DFT results

With hybrid DFT (HSE06), we obtain for tetragonal As1 B1 O1 Ta1 in P4/nmm a N(E) within ~0.2 eV of EF of 0.295 states/eV per atom. Calculations on tetragonal Au5 In2 Sn1 in I4/mmm with MS-B86bl (remark: doubtful) yield a N(E) within ~0.2 eV of EF of 0.305 states/eV per atom. Experiment gives unstrained ErP (Fm-3m) an ordered moment of 5.7 μB (for Er, at a low temperature, by neutron diffraction). With DFT (r2SCAN), we obtain for NaCl-type ErP ((110) biaxial strain, ε = +3.6%) (remark: not the ground state) a N(E) within ~0.2 eV of EF of 1.975 states/eV per atom, a mean Fermi velocity ⟨vF⟩ of 0.501 10⁵ m/s, a near-EF spin polarization of -95.53 %, a largest atomic spin magnetic moment of 2.866 Bohr magnetons and a half-trace of the in-plane stress tensor (compression negative) of 6.383 GPa. With HISS+SOC, we obtain for tetragonal Ba2 Ir1 O4 in I4/mmm a N(E) within ~0.2 eV of EF of 0.173 states/eV per atom. Calculations on BaMgAl3 in I-4m2 with WC yield a N(E) within ~0.2 eV of EF of 0.355 states/eV per atom. Calculations on orthorhombic Al1 Mo5 Ti1 in Fmm2 (pressure: 3 GPa) with hybrid DFT (HSE06) yield a N(E) within ~0.2 eV of EF of 0.525 states/eV per atom. Calculations on tetragonal Ge1 Hf1 Ru4 Zn2 in P4/mmm with vdW-DF2 yield a N(E) within ~0.2 eV of EF of 1.074 states/eV per atom. With DFT (PBEsol), we obtain for cubic Ca1 F6 Tc1 in Fm-3m (remark: doubtful: the average over energy may be far from the value at the Fermi level itself, and can even change the other way) a N(E) within ~0.2 eV of EF of 1.877 states/eV per atom. With DFT (LDA), we obtain for tetragonal As1 Np1 S1 in P4/nmm ((001) biaxial strain, ε = +1%) a N(E) within ~0.2 eV of EF of 1.954 states/eV per atom, a near-EF spin polarization of 86.11 % and a largest atomic spin magnetic moment of 3.229 Bohr magnetons. Calculations on tetragonal La1 Pb2 Pt1 Si1 in I4mm with DFT (r2SCAN) yield a N(E) within ~0.2 eV of EF of 0.270 states/eV per atom. With HSEsol, we obtain for cubic Ag1 Rh7 in Fm-3m ((001) biaxial strain, ε = -2.4%) a N(E) within ~0.2 eV of EF of 0.847 states/eV per atom, a strain-induced change in total energy of 20.24 meV/atom and a half-trace of the in-plane stress tensor (compression negative) of -10.65 GPa. With DFT (r2SCAN), we obtain for cubic Hg1 S1 in Pm-3m (using the PbS cell parameters) a N(E) within ~0.2 eV of EF of 1.211 states/eV per atom and a mean Fermi velocity ⟨vF⟩ of 3.490 10⁵ m/s. With DFT (PBEsol), we obtain for monoclinic As1 Sc4 Sn1 Te2 in P2/m a N(E) within ~0.2 eV of EF of 0.380 states/eV per atom, a modulus of rigidity (Hill average) of 41.55 GPa, a polycrystalline Young's modulus (Hill) of 104.6 GPa, an isotropic Poisson ratio (VRH) of 0.259, a longitudinal sound speed in the polycrystalline material of 4.785 km s⁻¹ and an aggregate shear-wave velocity VS of 2.728 km s⁻¹. Calculations on a sheet of I1 N1 W1 with hybrid DFT (HSE06) yield a N(E) within ~0.2 eV of EF of 0.241 states/eV per atom. Calculations on tetragonal O in I4/mmm with HSE06+D3(BJ) yield a N(E) within ~0.2 eV of EF of 0.270 states/eV per atom and a mean Fermi velocity ⟨vF⟩ of 7.982 10⁵ m/s. With DFT (LDA), we obtain for CaLaSe2 in P4/mmm a N(E) within ~0.2 eV of EF of 0.293 states/eV per atom, a mean Fermi velocity ⟨vF⟩ of 8.292 10⁵ m/s, a modulus of rigidity (Hill average) of 39.98 GPa, a polycrystalline Young's modulus (Hill) of 100.9 GPa, a c11 of 121.6 GPa and a c12 of 71.93 GPa. Calculations on Ti3S5Se in P3m1 (on the lattice of Mo3S5Se) with DFT (LDA) yield a N(E) within ~0.2 eV of EF of 0.371 states/eV per atom. With DFT (r2SCAN), we obtain for infinite-layer SrCuO2 in P4/mmm (-2.4% biaxial strain in the (100) plane) a N(E) within ~0.2 eV of EF of 0.174 states/eV per atom, a mean Fermi velocity ⟨vF⟩ of 6.876 10⁵ m/s, a strain-induced change in total energy of 11.11 meV/atom and a half-trace of the in-plane stress tensor (compression negative) of -5.913 GPa. Calculations on AgKIn2O2 in Cm with MS-PBEl yield a N(E) within ~0.2 eV of EF of 0.241 states/eV per atom. Calculations on NbW2S5Te in Cm with M11-L yield a N(E) within ~0.2 eV of EF of 0.331 states/eV per atom. Calculations on MnP-type IrSi (+4.5% [010] uniaxial strain, lateral dimensions fixed) with DFT (r2SCAN) yield a N(E) within ~0.2 eV of EF of 0.493 states/eV per atom, a strain-induced change in total energy of 18.36 meV/atom and a uniaxial stress σ (positive in tension) of 8.537 GPa. Calculations on tetragonal Cu5 Pt3 in I-4m2 with hybrid DFT (HSE06) yield a N(E) within ~0.2 eV of EF of 0.286 states/eV per atom. Calculations on tetragonal Mn2 Sn2 Tm1 in I4/mmm with DFT (r2SCAN) yield a N(E) within ~0.2 eV of EF of 0.805 states/eV per atom, a near-EF spin polarization of -67.52 % and a largest atomic spin magnetic moment of 3.996 Bohr magnetons. With mBEEF, we obtain for hexagonal Ni1 P1 W1 in P-62m a N(E) within ~0.2 eV of EF of 0.682 states/eV per atom.